Calculated properties

compound; space group; system; experiment; theory; remark; result
orthorhombic SrPtO3 (strontium platinum oxide); Imma, orthorhombic; +1% (100) biaxial strain; -; mBJ; -; calculated min. direct gap 0.758 eV
hexagonal BN; P-6m2, hexagonal; external pressure of 1.5 GPa; BN (hexagonal (layered), P63/mmc): smallest direct gap = 6.42 eV (film, 300 K, photocurrent excitation spectroscopy); HSE12; -; calculated min. direct gap 6.234 eV
NaInSnO4; I-4; -; -; SCAN0; -; calculated min. direct gap 4.421 eV
AuGaSe2; I-42d; -; -; TASK; doubtful: the gap is so narrow that the bands may be crossed or inverted; calculated min. direct gap 0.087 eV
chalcopyrite ZnGeAs2; I-42d; +3.6% biaxial strain in the (110) plane; unstrained ZnGeAs2 (I-42d): band gap = 1.15 eV; LC-ωPBE; -; "calculated min. direct gap 5.039 eV; strain energy 31.69 meV/atom; average in-plane stress (tensile positive) 6.291 GPa"
trigonal Ca2MgSe3 (calcium magnesium selenide); P-3m1, trigonal; -; -; evGW0@r²SCAN; -; calculated min. direct gap 4.502 eV
YScIn2N4; P4mm; -1% uniaxial strain along [001]; -; hybrid DFT (HSE06); -; calculated min. direct gap 1.748 eV
tetragonal ordered Sn0.25Si0.75; P-4m2, tetragonal; external pressure of 2 GPa; -; DFT-PBEsol; doubtful: the gap is so narrow that the bands may be crossed or inverted; calculated min. direct gap 0.370 eV